When hcp titanium is calculated with GFN1-xTB (tight binding), the polycrystalline shear modulus in the Voigt-Reuss-Hill approximation is 55.89 GPa, the Hill-averaged Young's modulus is 149.4 GPa, the total energy with respect to the P6/mmm structure is -153.8 meV per atom, the ν_VRH is 0.337, the aggregate compressional wave velocity VP is 7.230 km s⁻¹ and the speed of sound (shear waves, polycrystal) is 3.587 km s⁻¹. As measured, it has a shear modulus of 43.4 GPa (single crystal, Hill average of measured single-crystal constants), a Young's modulus of 106 GPa (tensile), a Poisson's ratio of 0.33 (α (hcp), 293 K), a longitudinal speed of sound of 6070 m/s, or 6.07 km/s (298 K) and a transverse speed of sound of 3.12 km/s (commercially pure).